{"compound": "tetragonal lanthanum platinum borocarbide (100)", "space_group": "I4/mmm, No. 139", "system": "3.8 Å film", "method": "r2SCAN+SOC", "work function [eV]": 3.96}
{"compound": "rhombohedral potassium zinc phosphide (KZn4P3)", "space_group": "R-3m, No. 166", "system": "(11-20) surface plane, 8.0 Å film", "method": "HSE06", "surface energy [J/m2]": 0.49}
{"compound": "orthorhombic intermetallic ScCu2AlGa2", "space_group": "Cccm, No. 66", "method": "r2SCAN+SOC", "volume [Å³/atom]": 15.3}
{"compound": "monoclinic potassium gold chloride (K5AuCl4)", "space_group": "C2/m, No. 12", "system": "(110) surface plane, 12.6 Å film", "method": "LDA", "remark": "doubtful: it includes the strain energy of another functional's geometry", "surface energy [J/m2]": 0.34}
{"compound": "orthorhombic barium oxide (BaO3)", "space_group": "Aea2, No. 41", "method": "r2SCAN", "volume [Å³/atom]": 16.7}
{"compound": "tetragonal intermetallic Ir5Sn7", "space_group": "I4mm, No. 107", "system": "Al_Sn (site 2 of 3), 1 in 21", "method": "r2SCAN", "lattice constant a [Å]": 8.557, "lattice constant c [Å]": 6.477, "mean distance from the doped site to its 10 nearest neighbours [Å]": 2.927, "change in volume per atom [%]": -0.860}
{"compound": "hexagonal titanium(II) oxide", "space_group": "P-62m, No. 189", "system": "Ce_Ti (6-fold site), 16.7% Ce", "method": "WC", "remark": "doubtful: the average over energy may be far from the value at the Fermi level itself, and can even change the other way", "density of states within about 0.4 eV of the Fermi level [states/eV per atom]": 0.820}
{"compound": "trigonal intermetallic Hf2PdNi3Al2", "space_group": "P3m1, No. 156", "system": "neutral Hf_Pd, 32-atom cell, from the pure elements", "method": "PET-OMat-S (machine-learned potential)", "formation energy [eV]": 2.90}
{"compound": "trigonal AsSeCl", "space_group": "P3m1, No. 156", "system": "2D form, 1 layer", "method": "HSE06+D3(BJ)", "computed band gap [eV]": 2.17}
{"compound": "hexagonal cadmium(II) telluride (10-10)", "system": "7.9 Å film", "measured": "CdTe (wurtzite, P63mc): band gap 1.53 eV (nanostructure, micro-photoluminescence)", "method": "r2SCAN+rVV10", "computed smallest direct gap [eV]": 1.770}
{"compound": "hexagonal intermetallic YZrCu2Ga2 (11-20)", "space_group": "P-6m2, No. 187", "system": "4.2 Å film", "method": "r2SCAN", "density of states within about 0.2 eV of the Fermi level [states/eV per atom]": 1.143}
{"compound": "rhombohedral copper platinum fluoride (CuPtF6)", "space_group": "R-3, No. 148", "method": "SevenNet-l3i5 (machine-learned potential)", "bulk modulus [GPa]": 30}
{"compound": "MgCdHg4Zn2Te8", "space_group": "Cm", "method": "PBEsol", "formation energy [eV/atom]": -0.30}
{"compound": "orthorhombic lead cadmium telluride (PbCd4Te5)", "space_group": "Imm2, No. 44", "system": "(100) surface plane, 9.2 Å film", "method": "MS2", "ionization potential [eV]": 5.10}
{"compound": "Zr2MoSi2", "space_group": "P4/mbm", "system": "neutral Mo vacancy, 30-atom cell, from the pure elements", "method": "LDA", "remark": "doubtful: it includes the strain energy of another functional's geometry", "formation energy [eV]": 2.49}
{"compound": "rhombohedral SrNi2TeO6", "space_group": "R3, No. 146", "method": "r2SCAN0", "computed widest gap near the Fermi level [eV]": 4.767, "computed gap between filled and empty levels [eV]": 4.767, "largest spin moment on one atom [μB]": 1.777}
{"compound": "hexagonal intermetallic Ta2Fe3Ga", "space_group": "P6_3/mmc, No. 194", "method": "HSEsol", "density of states within about 0.4 eV of the Fermi level [states/eV per atom]": 0.639, "spin polarisation near the Fermi level [%]": 35.15, "largest spin moment on one atom [μB]": 2.685}
{"compound": "rhombohedral manganese silver bismuth oxide (Mn2Ag13Bi6O18)", "space_group": "R3m, No. 160", "system": "far pair", "method": "SCAN+rVV10", "density of states within about 0.4 eV of the Fermi level [states/eV per atom]": 0.051, "spin polarisation near the Fermi level [%]": 18.96, "net spin moment of the cell [μB]": 7, "largest spin moment on one atom [μB]": 4.238}
{"compound": "hexagonal titanium aluminum tin carbide (Ti4AlSnC2)", "space_group": "P-6m2, No. 187", "system": "(11-20) surface plane, 4.6 Å film", "method": "PBEsol", "density of states within about 0.2 eV of the Fermi level [states/eV per atom]": 0.720}
{"compound": "orthorhombic titanium orthosilicate (010)", "space_group": "Cmmm, No. 65", "system": "12.6 Å film", "method": "rigid-ion Morse (force field)", "surface energy [J/m2]": 1.69}
{"compound": "LaAuIn", "system": "(001) film, about 12 Å thick (on the ordered crystal's own axes), with Sr for the outermost La", "method": "PBEsol", "computed band gap [eV]": 0.00}
{"compound": "monoclinic Li2TlAsSeS3", "space_group": "Cm, No. 8", "method": "HSE06", "formation energy [eV/atom]": -0.70}
{"compound": "orthorhombic scandium manganese palladium germanide (Sc3Mn2PdGe3)", "space_group": "Amm2, No. 38", "system": "neutral V_Sc (site 1 of 2), 36-atom cell, from the pure elements", "method": "r2SCAN", "remark": "not the ground state; doubtful", "formation energy [eV]": 3.56}
{"compound": "Mg6VFeO8", "space_group": "P4/mmm", "method": "r2SCAN", "largest spin moment on one atom [μB]": 3.449}